Computed values

Calculations on Ba2HgS5 [Pnma] with r2SCAN yield a cell parameter a of 12.243 Å, a length of lattice vector b of 8.720 Å and a c lattice constant of 8.424 Å. Experiment gives it a = 12.19, b = 8.677, c = 8.371 Å (293 K, diffraction, on the paper's own axes). With vdW-DF2, we obtain for Heusler SnNiCu2 a cell parameter a of 6.302 Å. Measurements on it find a = 5.92 Å (Cu2AlMn type (L21)). With r2SCAN+rVV10, we obtain for GdNO5H2 [#4] a cohesion energy of 4.77 eV per atom. With r2SCAN, we obtain for Cu3SbSe4 [I-42m] an isotropic shear modulus of 23.7 GPa, a Young's modulus (isotropic average) of 63.4 GPa, an aggregate Poisson's ratio of 0.338, a c11 of 85.7 GPa, a c12 of 55.6 GPa and a c13 of 55.4 GPa. When it is measured, the shear modulus is 19 GPa (298 K), the Young's modulus is 53 GPa (298 K) and the Poisson's ratio is 0.3 (polycrystal, 96.6% dense, 295 K, from measured sound velocities). Calculations on monoclinic Ti2La2O7 with PBEsol yield a cell parameter a of 7.738 Å, a length of lattice vector b of 5.515 Å, a c lattice constant of 13.015 Å and an interaxial angle β of 98.58 deg. In the lab, it shows a = 7.809, b = 5.546, c = 13.014 Å (powder diffraction, on the paper's own axes). Calculations on beryllonite (NaBePO4) [P21/c] with LDA yield a heat of formation of -2.77 eV per atom. Calculations on zinc blende CdSe with revPBE yield a c33 of 52.2 GPa, a c44 of 21.2 GPa and a c66 of 21.2 GPa. Calculations on ZnBaF4 [#36] with revPBE yield an isotropic shear modulus of 19.8 GPa, a Young's modulus (isotropic average) of 52.4 GPa, an aggregate Poisson's ratio of 0.326, a c11 of 103 GPa, a c12 of 35.3 GPa and a c13 of 52.8 GPa. Calculations on cubic SrTiO3 [Pm-3m] with HSE06+D3 (remark: without LO-TO splitting) yield a highest optical phonon frequency at Γ of 563 1/cm. Experimentally, it has a highest zone-centre phonon of 546.1 cm⁻¹ (cubic perovskite, single crystal, 300 K, FTIR reflectivity). Calculations on ZnBaOS [#63] (geometry optimized with r2SCAN) with r2SCANh yield a calculated band-gap energy of 3.35 eV. Experimentally, it has an optical gap of 3.9 eV (give or take 0.3, at an unstated temperature, by diffuse-reflectance spectroscopy). Calculations on layered perovskite RuSr2O4 [#139] with SCAN yield an isotropic shear modulus of 80.3 GPa, a Young's modulus (isotropic average) of 205 GPa, an aggregate Poisson's ratio of 0.278, a c11 of 321 GPa, a c12 of 66.2 GPa and a c13 of 84.8 GPa. In experiments on RuSr2O4 (I4/mmm), the shear modulus is 66.79 GPa (single crystal, 295 K), the C11 is 232 GPa (single crystal, 300 K, resonant ultrasound spectroscopy), the C12 is 128 GPa (single crystal, 4 K, pulse-echo ultrasound) and the C13 is 85 GPa (tetragonal layered perovskite, single crystal, 4 K, resonant ultrasound spectroscopy). With r2SCAN+U, we obtain for Ni3(BO3)2 [Pnnm] a cell volume per atom of 9.1 Å³ per atom. In the lab, it shows a volume of 9.07 Å³/atom (diffraction).